First-principles data

rigid-ion Morse (force field) gives cubic Sr2TiSnO6 in Fm-3m a volume of 12.7 Å³ per atom.
DFT (PBE) predicts that YAlN2 in P-4m2 has a volume of 14.2 Å³ per atom.
DFT (r2SCAN) gives orthorhombic chromium monoboride (uniaxial [010] strain of -2%) (remark: without LO-TO splitting) a top optical phonon of 836 cm⁻¹.
MACE-MPA-0 (machine-learned potential) gives C2GeSi5 in Cm an energy of formation of 0.33 eV per atom.
DFT (PBEsol) predicts that rock salt tin monoarsenide in Fm-3m has a density of states within about 0.2 eV of the Fermi level of 0.318 states/eV per atom, a mean Fermi velocity of 14.88 10⁵ m/s, a Drude plasma energy (mean over directions) of 8.940 eV and a resistivity times mean free path, ρλ (mean over directions) of 9.231 10⁻¹⁶ Ω m².
MACE-MPA-0 (machine-learned potential) gives rock salt copper monobromide a longitudinal speed of sound in a polycrystal of 3.177 km/s, a transverse speed of sound in a polycrystal of 1.357 km/s and an elastic Debye temperature of 168.6 K. In the lab, CuBr (F-43m) shows a longitudinal speed of sound of 3.33 km/s (single crystal, low temperature, resonant Brillouin scattering) and a Debye temperature of 161 K (single crystal, calorimetric, adiabatic calorimetry from 5 K).
DFT (PBEsol) predicts that monoclinic Ge2SiN4 in P2_1/m (+0.75% biaxial strain parallel to (001)) has a longest distance from N to its first shell of neighbours of 1.861 Å and a strain normal to the (001) plane of -0.574 %.
DFT (PBE) gives SiO2 in P6222 (+2.4% biaxial strain in the (0001) plane) a volume of 14.3 Å³ per atom. In the lab, unstrained SiO2 (P6222) shows a volume of 13.23 Å³/atom (diffraction).
DFT-LDA gives Ge2SbGaTe5 in P3m1 a density of states within about 0.2 eV of the Fermi level of 0.291 states/eV per atom.
DFT (r2SCAN) gives orthorhombic Al3AsSb2 in Imm2 (remark: doubtful: it includes the strain energy of another functional's geometry) an energy of formation of -0.36 eV per atom.
DFT (PBE) gives orthorhombic ZrTiSi2 in Pmmm (external pressure of 3 GPa) a volume of 16.0 Å³ per atom.
WC predicts that cubic tungstia (-0.8% biaxial strain parallel to (110)) has a lowest optical phonon at the zone centre (negative if imaginary) of -260.6 cm⁻¹.
optB88-vdW gives tetragonal La2PN in P4/mmm a lowest optical phonon at the zone centre (negative if imaginary) of -199.4 cm⁻¹.
optB86b-vdW predicts that trigonal WMoS4 in P-3m1 has a volume of 17.9 Å³ per atom.
DFT-LDA gives tetragonal Sc2YN3 in I4/mmm (in the unit cell of Sc2InN3) a density of states within about 0.2 eV of the Fermi level of 0.034 states/eV per atom.
DFT (PBEsol) predicts that rhombohedral Cs2LiGaCl6 in R-3m (in the unit cell of Cs2LiScCl6) has a computed band gap of 3.03 eV.
MACE-MPA-0 (machine-learned potential) gives tetragonal Pr2MgSnO6 in P4/mmm an energy of formation of -2.70 eV per atom.
DFT (PBE) predicts that MnGeO3 in R3c (-3.6% biaxial strain in the (0001) plane, other dimensions held) has a largest spin moment on one atom of 4.270 μB, an energy relative to the unstrained cell of 45.10 meV/atom and a mean in-plane stress, positive in tension of -20.73 GPa. Experimentally, unstrained MnGeO3 (orthopyroxene (enstatite type), Pbca) has an ordered moment of 4.04 μB (for Mn, 4.2 K, second Mn sublattice, neutron diffraction).
MACE-MPA-0 (machine-learned potential) gives MnFePtCo9 in P3m1 a bulk modulus of 167 GPa.
DFT (PBE) predicts that PbSi3 in P3m1 has a volume of 25.0 Å³ per atom.
DFT (r2SCAN) predicts that rhombohedral silver cobaltite (AgCoO2) in R-3m (uniaxial [0001] strain of +1.5%) has a computed smallest direct gap of 1.210 eV.
DFT (PBE) gives orthorhombic Sb4Ga2PNAs4 in C222 a volume of 25.8 Å³ per atom.
MACE-MPA-0 (machine-learned potential) predicts that orthorhombic NbTaCSi in Pmm2 has a bulk modulus of 155 GPa.
DFT (PBEsol) predicts that hexagonal WMoN2 in P6_3/mmc has a density of states within about 0.4 eV of the Fermi level of 0.372 states/eV per atom and an energy relative to the P3m1 order with 6% unlike pairs of -42.88 meV/atom.
DFT (PBE) gives trigonal CdMn3Te4 in P-3m1 (magnetic ordering: ferromagnetic) a net moment of 1.61 μB per atom.
PET-OMAD-S (machine-learned potential) gives calcite-type InBO3 in R-3c (-3% biaxial strain in the (10-10) plane) a volume of 10.1 Å³ per atom. As measured, unstrained InBO3 (R-3c) has a volume of 10.36 Å³/atom (296 K, diffraction).
MACE-MPA-0 (machine-learned potential) gives HfZrGeSiS8 in I-4 (remark: without LO-TO splitting) a top optical phonon of 390 cm⁻¹.
GW (G0W0@PBEsol) gives tetragonal arsenic(V) fluoride (AsF5) in I4/m a computed smallest direct gap of 8.266 eV.
DFT (PBE) predicts that cubic Cs2CuInI6 in Fm-3m (external pressure of 1 GPa) has a lowest optical phonon at the zone centre (negative if imaginary) of 14.08 cm⁻¹.
DFT (r2SCAN) predicts that monoclinic ScGaAl2N4 in Pm (+3% biaxial strain parallel to (010)) has a mean electron mass of 0.32 electron masses.
MACE-MPA-0 (machine-learned potential) gives Fe5Cu3 in I4/mmm a volume of 12.0 Å³ per atom.
hybrid DFT (HSE06) predicts that hexagonal InGaS2 in P-6m2 has a computed band gap of 1.95 eV.